1. α-ThSi2-type LaSi2: SCAN average volume per atom 21.7 Å3/atom
2. LiCrGe2O6 [P21/c]: B3LYP average volume per atom 11.2 Å3/atom; vs expt.: volume 10.79 Å³/atom (295 K, diffraction)
3. Fe2MnGa [Fm-3m]: PBE+D3 average volume per atom 11.2 Å3/atom
4. orthorhombic I: HSE06+D3 average volume per atom 38.9 Å3/atom; vs expt.: volume 42.63 Å³/atom (diffraction)
5. Na3Li(SO4)2·6H2O [R3c]: revPBE+D3 average volume per atom 9.7 Å3/atom
6. CdI2-type MnI2: vdW-DF-cx average volume per atom 32.3 Å3/atom
7. NbPt3 [P21/m]: PBE0 average volume per atom 15.5 Å3/atom; vs expt.: volume 15.35 Å³/atom (diffraction)
8. In4(P2S6)3 [P21/c]: B3LYP (remark: it relaxed far from the starting structure) average volume per atom 41.6 Å3/atom; vs expt.: volume 22.39 Å³/atom (diffraction)
9. LiI [Fm-3m]: vdW-DF2 average volume per atom 29.2 Å3/atom; vs expt.: volume 27.00 Å³/atom (diffraction)
10. B2 TiRu: r2SCAN average volume per atom 14.4 Å3/atom; vs expt.: volume 14.42 Å³/atom (diffraction)
11. K [Im-3m]: LAK average volume per atom 73.5 Å3/atom; vs expt.: volume 75.62 Å³/atom (diffraction)
12. LaCu2 [P6/mmm]: optB86b-vdW average volume per atom 20.4 Å3/atom; vs expt.: volume 20.81 Å³/atom (diffraction)
13. cubic FeGe: vdW-DF2 average volume per atom 14.3 Å3/atom; vs expt.: volume 12.89 Å³/atom (diffraction)
14. ilmenite-type MgTiO3: r²SCAN+rVV10 average volume per atom 10.2 Å3/atom; vs expt.: volume 10.25 Å³/atom (diffraction)
15. α-AlO(OH): r²SCAN, at 300 K with vibrations average volume per atom 7.4 Å3/atom; vs expt.: volume 7.37 Å³/atom (diffraction)
16. Ba4Cu3Ge20 clathrate: vdW-DF2 average volume per atom 26.1 Å3/atom; vs expt.: volume 22.53 Å³/atom (diffraction)
17. EuBiW2O9 [Pnma]: optB88-vdW average volume per atom 14.3 Å3/atom; vs expt.: volume 13.99 Å³/atom (293 K, diffraction)
18. CsCl-type RhGa: PBE0 average volume per atom 13.5 Å3/atom; vs expt.: volume 13.55 Å³/atom (diffraction)
19. CaI2 [P-3m1]: rVV10 average volume per atom 40.2 Å3/atom
20. CaGa2O4 [Pna2_1]: r²SCAN+rVV10 average volume per atom 12.8 Å3/atom; vs expt.: volume 12.69 Å³/atom (diffraction)
21. PbB4O7 [Pmn2_1]: HSE06 average volume per atom 8.6 Å3/atom; vs expt.: volume 8.58 Å³/atom (293 K, diffraction)
22. Fe2MnSi [Fm-3m]: BLYP average volume per atom 11.4 Å3/atom; vs expt.: volume 10.92 Å³/atom (diffraction)
23. beta-NaFeO2: PBE0 average volume per atom 13.6 Å3/atom; vs expt.: volume 13.60 Å³/atom (diffraction)
24. Zr5Ge3 [P6_3/mcm]: HSEsol average volume per atom 19.2 Å3/atom